Measurements on In3AlP4 (alloy, P63mc) find a band gap of 2.05 eV (nanostructure, 300 K, cathodoluminescence). Calculations on In3AlP4 (space group R3m) with HSE06 yield a calculated minimum direct band gap of 1.922 eV.

Calculations on orthorhombic Si₂GeO₆ (space group C222) (+1.6% uniaxial strain along [100]) with rigid-ion Morse (force field) yield a volume of 15.0 Å^3/atom.

Calculations on monoclinic FeMnOS (space group Pm) with MACE-MPA-0 (machine-learned potential) yield a volume of 16.6 Å^3/atom.

With SevenNet-0 (machine-learned potential), we obtain for spinel ZnIn2O4 (space group Fd-3m) a volume of 13.3 Å^3/atom.

Calculations on MnFe3Pd2Pt2 (space group P4mm) (-1.2% uniaxial strain along [001]) with PBE yield a mean lateral strain ε_lat of 0.450 %.

Calculations on an isolated sheet of MoTe₂ (molybdenum(IV) telluride) (+0.8% uniaxial strain in its plane, at right angles to a shortest lattice vector) with LDA yield an electron effective mass m* of 0.54 m_0.

With PBEsol, we obtain for trigonal Sn₄C₃Ge (space group P3m1) (-1.5% biaxial strain in the (11-20) plane) a lattice constant a of 3.642 Å, a unit-cell edge length c of 12.49 Å, a calculated density of 6.648 g/cm3, an average nearest-neighbor distance of 2.226 Å, a minimum distance from C to its nearest neighbors of 2.173 Å and a largest C–ligand distance in the first coordination shell of 2.227 Å.

Calculations on tetragonal MoWSe₆ (space group P4/mmm) with PET-OMAD-S (machine-learned potential) yield a G_VRH of 25.07 GPa, a Hill Young's modulus EH of 68.15 GPa, an elastic constant C11 of 176.4 GPa, an elastic constant C12 of 33.14 GPa, an elastic constant C13 of 33.23 GPa and an elastic constant C33 of 173.4 GPa.

With PBEsol, we obtain for half-Heusler NiVAs a ΔHf of -0.21 eV per atom.

As measured, SnS1.25Se0.75 (alloy, P-3m1) has an optical gap of 1.71 eV (300 K, piezoreflectance). With HSE06@PBE, we obtain for monoclinic Sn₄S₅Se₃ (space group Cm) (Cm order with 50% unlike pairs) a calculated bandgap of 1.24 eV.

With BLYP, we obtain for tetragonal Sn₂SrCaO₆ (space group P4/mmm) (at 3 GPa) an electron effective mass m* of 0.18 m_0.

In experiments on unstrained SiC (51-layer polytype, R3m), the volume is 10.34 Å³/atom (diffraction). Calculations on hexagonal SiC (carborundum) (space group P6₃/mmc) (+2% uniaxial strain along [11-20]) with LDA yield a volume of 8.4 Å^3/atom.

With r2SCAN, we obtain for Ca3Cu2O4Cl2 (space group I4/mmm) (+2.4% uniaxial strain along [001], other dimensions held) an average nearest-neighbor distance of 2.236 Å, a minimum distance from Ca to its nearest neighbors of 2.466 Å and a largest Ca–ligand distance in the first coordination shell of 2.497 Å.

In the lab, unstrained SiO2 (P42/mnm) shows an optical gap of 8.75 eV (single crystal, 290 K, optical absorption threshold). Calculations on orthorhombic SiO₂ (silicon(IV) oxide) (space group Cmcm) (+1% biaxial strain in the (100) plane, other dimensions held) with HSE06@PBE yield a calculated minimum direct band gap of 7.222 eV.

With MS2, we obtain for rhombohedral RuFe (space group R3̄m) (remark: not the ground state) a calculated bandgap of 0.00 eV.

With PBEsol, we obtain for SnTe2 (space group I-42d) a volume of 35.9 Å^3/atom.

When unstrained Mg2SiO4 (spinel, Fd-3m) is measured, the density is 3.56 g/cm³ (298 K). With PBEsol, we obtain for Mg2SiO4 (space group Fd-3m) (-1.6% uniaxial strain along [110]) a calculated density of 3.578 g/cm3, an average nearest-neighbor distance of 1.779 Å, a minimum distance from Mg to its nearest neighbors of 2.046 Å, a largest Mg–ligand distance in the first coordination shell of 2.075 Å and a mean lateral strain ε_lat of 0.370 %.

Calculations on monoclinic AlGaIn₂N₄ (space group Cm) with PBEsol yield a calculated bandgap of 0.72 eV.

Calculations on wurtzite SiGe (space group P63mc) (started as wurtzite) with GFN1-xTB (tight binding) yield a B0 of 76 GPa.

Calculations on an isolated sheet of SnO₂ (tin(IV) oxide) with PBEsol yield an average nearest-neighbor distance of 2.103 Å, a thickness between the outermost atoms of 2.015 Å, a lattice constant a of 3.197 Å and an average O-site bond length (3 nearest neighbors) of 2.103 Å.

Calculations on monoclinic MoCrB₈ (space group C2/m) with PBE yield a calculated bandgap of 0.00 eV.

Calculations on tetragonal CuLi₂NaO₂ (space group I4mm) with PBE yield a calculated minimum direct band gap of 2.937 eV.

Calculations on tetragonal Ti₂ZrHfO₈ (space group P422) with PBE yield a calculated minimum direct band gap of 2.950 eV.

With PBEsol, we obtain for tetragonal Zn₅NiHf (space group P4/mmm) a volume of 15.1 Å^3/atom.